Calculated properties

compound & symmetry & system & observed & theory & remark & result \\
\hline
monoclinic PtPdGeSi & #11 & -1% biaxial strain in the (100) plane & - & PBEsol & - & N(E) within ~0.2 eV of E$_{F}$ 0.252 states/eV per atom; strain energy per atom 2.232 meV atom⁻¹; average in-plane stress (tensile positive) -2.305 GPa \\
orthorhombic ordered GeS$_{0.5}$Se$_{0.5}$ & #31 & - & - & optB88-vdW & - & enthalpy of formation -0.39 eV atom⁻¹ \\
cubic ordered Sr$_{0.5}$Ca$_{0.5}$SnO$_{3}$ & #225 & - & - & PBE & doubtful & hole conductivity effective mass (directional harmonic mean) 1.024 m0 \\
orthorhombic Hf$_{4}$CN$_{3}$ & #65 & -1% biaxial strain in the (001) plane & - & PBE & - & N(E) within ~0.2 eV of E$_{F}$ 0.267 states/eV per atom; strain energy per atom 3.996 meV atom⁻¹; average in-plane stress (tensile positive) -5.454 GPa \\
tetragonal ordered Mg$_{0.4}$Cd$_{0.2}$Hg$_{0.4}$Te & #119 & - & - & LDA & - & electron band mass 0.06 m0 \\
monoclinic ZrCl$_{4}$ (zirconium chloride) & #13 & +2.4% biaxial strain in the (010) plane, other dimensions held & - & PBE+D3(BJ) & - & calculated E$_{g}$ 3.61 eV \\
tetragonal ordered In$_{0.6}$Al$_{0.4}$Sb & #119 & - & - & PBE & doubtful: the gap is so narrow that the bands may be crossed or inverted & calculated minimum vertical band gap 0.080 eV \\
rhombohedral BAlPBi & #160 & at 4 GPa & - & PBEsol & - & a 3.167 angstrom; c-axis length 24.82 angstrom; volumetric mass density 6.421 g/cc; mean nearest-neighbor separation 2.183 angstrom; Bi-site bond distance averaged over the first neighbor shell 2.478 angstrom \\
RuCo2NiSi8 & C2/m & -1% biaxial strain in the (010) plane & - & SevenNet-0 (machine-learned potential) & - & strain energy per atom 0.666 meV atom⁻¹; average in-plane stress (tensile positive) -0.824 GPa \\
monoclinic Co$_{2}$OF$_{2}$ & #12 & - & - & rev-vdW-DF2 & - & magnetic moment per atom 1.20 μB/atom \\
tetragonal CdAs$_{2}$ (cadmium diarsenide) & #98 & +2% biaxial strain in the (001) plane & - & B3LYP & - & calculated minimum vertical band gap 1.670 eV \\
tetragonal ordered Hf$_{0.75}$Zr$_{0.25}$O$_{2}$ & #111 & +1% uniaxial strain along [001] & - & PBE & - & cell volume per atom 11.4 A^3/atom \\
ScNbAs2 & P-6m2 & at 7.5 GPa & - & r2SCAN & - & calculated E$_{g}$ 0.00 eV \\
trigonal Al$_{5}$GaP$_{6}$ & #157 & -0.8% biaxial strain in the (0001) plane & - & PBEsol & - & cell volume per atom 20.3 A^3/atom \\
tetragonal NiZnO$_{2}$ & #115 & - & - & PBEsol & not the ground state & enthalpy of formation -0.89 eV atom⁻¹ \\
tetragonal ordered ZnSe$_{0.5}$Te$_{0.5}$ & #115 & - & - & MACE-MPA-0 (machine-learned potential) & - & cell volume per atom 26.7 A^3/atom \\
trigonal AlBN$_{2}$ & #156 & - & - & PBEsol & - & cell volume per atom 8.2 A^3/atom \\
tetragonal TlGaBi$_{2}$ & #123 & -1% biaxial strain in the (001) plane & - & PET-OMAD-S (machine-learned potential) & - & cell volume per atom 27.6 A^3/atom \\
MgCdTe2 & R3m & - & - & r2SCAN+D3(BJ) & - & cell volume per atom 33.7 A^3/atom \\
orthorhombic AgLiTa$_{2}$O$_{6}$ & #65 & - & - & MACE-MPA-0+D3(BJ) (machine-learned potential) & - & enthalpy of formation -2.48 eV atom⁻¹ \\
cubic K$_{2}$TlCrF$_{6}$ & #225 & - & - & PBE & - & largest local magnetic moment (spin contribution) 2.817 Bohr magnetons \\
HfTiN2 & P-3m1 & - & - & PBE & doubtful: it includes the strain energy of another functional's geometry & enthalpy of formation -1.42 eV atom⁻¹ \\
tetragonal ZnGa$_{2}$Se$_{4}$ (zinc selenogallate) & #82 & on the lattice of CdGa2Se4 & - & r2SCAN & - & hole conductivity effective mass (directional harmonic mean) 0.400 m0 \\
tetragonal ordered Hf$_{0.75}$Ti$_{0.25}$N & #139 & - & - & PET-MAD-S 1.6 (machine-learned potential) & - & cell volume per atom 11.2 A^3/atom \\
antiperovskite Mn3AlN & Pm-3m & - & - & revPBE & - & magnetic moment per atom 0.56 μB/atom \\
In4GaAlN6 & P3m1 & +2% uniaxial strain along [11-20], other dimensions held & - & LDA & - & calculated E$_{g}$ 0.29 eV \\
L10 PtZn & - & - & - & RPBE & - & enthalpy of formation -0.55 eV atom⁻¹ \\
corundum vanadium trioxide & - & +1.5% shear strain between [11-20] and [1-100] & - & PBEsol & - & magnetic moment per atom 0.44 μB/atom \\
EuScNi4B4 & P4mm & - & - & PBE+U & - & largest local magnetic moment (spin contribution) 6.670 Bohr magnetons \\
cubic ordered Cd$_{0.75}$Hg$_{0.25}$Se & #215 & - & - & PBEsol & - & cell volume per atom 28.3 A^3/atom \\
Mn5Si3-type Zr$_{5}$Si$_{3}$ & #193 & - & volume = 18.71 Å³/atom (diffraction) & PET-MAD-S 1.6 (machine-learned potential) & - & cell volume per atom 19.4 A^3/atom \\
cubic Hf$_{3}$NbC$_{4}$ & #221 & - & - & PBE & - & calculated E$_{g}$ 0.00 eV \\